## Eu₂B₅O₉Cl in Pnn2, No. 34, Mössbauer signal from 151Eu nuclei
DFT (r2SCAN) results
mean isomer shift δ with respect to EuF₃: -14.8 mm/s

## BaLa₂PtTe₅ in P4/mbm, No. 127
r2SCAN+rVV10 results
VB1–VB2 splitting: 0.28 eV

## CaLa2RuO6 in P21/c
DFT (r2SCAN) results
E_f: -2.90 eV/atom

## Sr₂CeRhO₆ in P2₁/c, No. 14
DFT (r2SCAN) results
average on-site plus induced spin moment μ_s per Rh: 1 μ_B

## Hg₂TeO₃ in Pma2, No. 28
DFT (r2SCAN) results
non-SOC r2SCAN band gap: 2.29 eV

## Cs6AlS4 in P63mc
r2SCAN+rVV10 results
number of electrons outside the atoms per formula unit: 0.30

## CrFeAl in I4mm
DFT (r2SCAN) results
mean Cr Bader volume: 12.9 Å^3
mean Fe Bader volume: 15.8 Å^3
mean Al Bader volume: 9.2 Å^3

## K₃Tl₂RhO₆ in C2/m, No. 12
DFT (r2SCAN) results
E_above_hull: 0.0 meV per atom
cohesive energy (E_coh): 3.66 eV/atom
volumetric mass density: 6.80 g cm⁻³
formation enthalpy with spin-orbit coupling: -1.210 eV/atom

## AlBC in P6̄m2, No. 187
DFT (r2SCAN) results
mean Al Bader volume: 11.6 Å^3
mean B Bader volume: 2.6 Å^3
mean C Bader volume: 14.6 Å^3

## Y₂MgIrO₆ in P2₁/c, No. 14
DFT (r2SCAN) results
elastic stiffness constant C11: 258 GPa
elastic stiffness constant C12: 167 GPa
elastic stiffness constant C13: 108 GPa
elastic stiffness constant C22: 313 GPa
elastic stiffness constant C23: 130 GPa
elastic stiffness constant C33: 272 GPa

## Ca₂Ge₂Bi in P4/mbm, No. 127
r2SCAN+rVV10 results
4s orbital population per Ge atom (occupied states): 1.6
Ge 4s-band center vs. E_F (occupied states): -8.29 eV
4p orbital population per Ge atom (occupied states): 3.4
Ge 4p-band center vs. E_F (occupied states): -2.38 eV
6s orbital population per Bi atom (occupied states): 1.9
Bi 6s-band center vs. E_F (occupied states): -11.04 eV

## Rb₂HgMnBr₆ in C2/m, No. 12
r2SCAN+U+rVV10 results
E_above_hull: 30 meV per atom
volumetric mass density: 4.82 g cm⁻³
formation enthalpy with spin-orbit coupling: -1.335 eV/atom

## FeNi₂CuN in P4/mmm, No. 123
hybrid DFT (HSE06) results
theoretical bandgap: 0.00 eV

## CaRhGeSi₂ in I4mm, No. 107
DFT (r2SCAN) results
EFG V_zz (Ca): 0.81 ×10²¹ V/m²
calcium electric field gradient (EFG) asymmetry parameter: 0.00
absolute value of the nuclear quadrupole coupling constant of calcium: 0.796 MHz
highest nuclear quadrupole resonance frequency of calcium: 0.171 MHz
EFG V_zz (Rh): -2.94 ×10²¹ V/m²
rhodium electric field gradient (EFG) asymmetry parameter: 0.00

## KLaTeSe in R3m, No. 160
r2SCAN+rVV10 results
volume per atom: 35.0 Å³ per atom

## Y8PTe4S3 in R-3m
r2SCAN+rVV10 results
EFG V_zz (S): 0.57 ×10²¹ V/m²
sulfur electric field gradient (EFG) asymmetry parameter: 0.72
absolute value of the nuclear quadrupole coupling constant of sulfur: 0.954 MHz
highest nuclear quadrupole resonance frequency of sulfur: 0.517 MHz

## BaSnO₃ in C2/c, No. 15
DFT (r2SCAN) results
volume per atom: 16.7 Å³ per atom
experimental value: BaSnO3 (Pm-3m): volume 13.87 Å³/atom (diffraction)

## Rb₂Ce₂PuS₆ in C2/m, No. 12
r2SCAN+rVV10 results
average partial charge on rubidium by Bader partitioning: 0.82 e
average partial charge on cerium by Bader partitioning: 1.94 e
average partial charge on plutonium by Bader partitioning: 1.90 e
average partial charge on sulfur by Bader partitioning: -1.24 e

## C₆H₄B₂O₄ in Pbca, No. 61
r2SCAN+rVV10 results
hole mass along the b-axis: 11 m_e
hole effective mass along a: 31 m_e

## Y₂Co₅Ga₄ in Fmmm, No. 69
DFT (r2SCAN) results
volume per atom: 15.9 Å³ per atom

## Cs₂ThTe₃ in C2/m, No. 12
r2SCAN+rVV10 results
nearest-neighbour Th–Te distance: 3.16 Å
nearest-neighbour Cs–Te distance: 3.61 Å

## Sr3Ni2Zn4 in C2/m
DFT (r2SCAN) results
E_f: -0.14 eV/atom

## C14H11ClF3N in P-1
r2SCAN+rVV10 results
average partial charge on carbon by Bader partitioning: 0.19 e
average partial charge on hydrogen by Bader partitioning: 0.14 e
average partial charge on nitrogen by Bader partitioning: -1.36 e
average partial charge on chlorine by Bader partitioning: -0.79 e
average partial charge on fluorine by Bader partitioning: -0.68 e

## Rb₃Mg₂SnCl₉ in P3̄m1, No. 164
hybrid DFT (HSE06) results
theoretical direct band gap: 4.46 eV
bandgap calculated with spin–orbit coupling (SOC): 3.96 eV
theoretical SOC-corrected minimum direct gap: 4.40 eV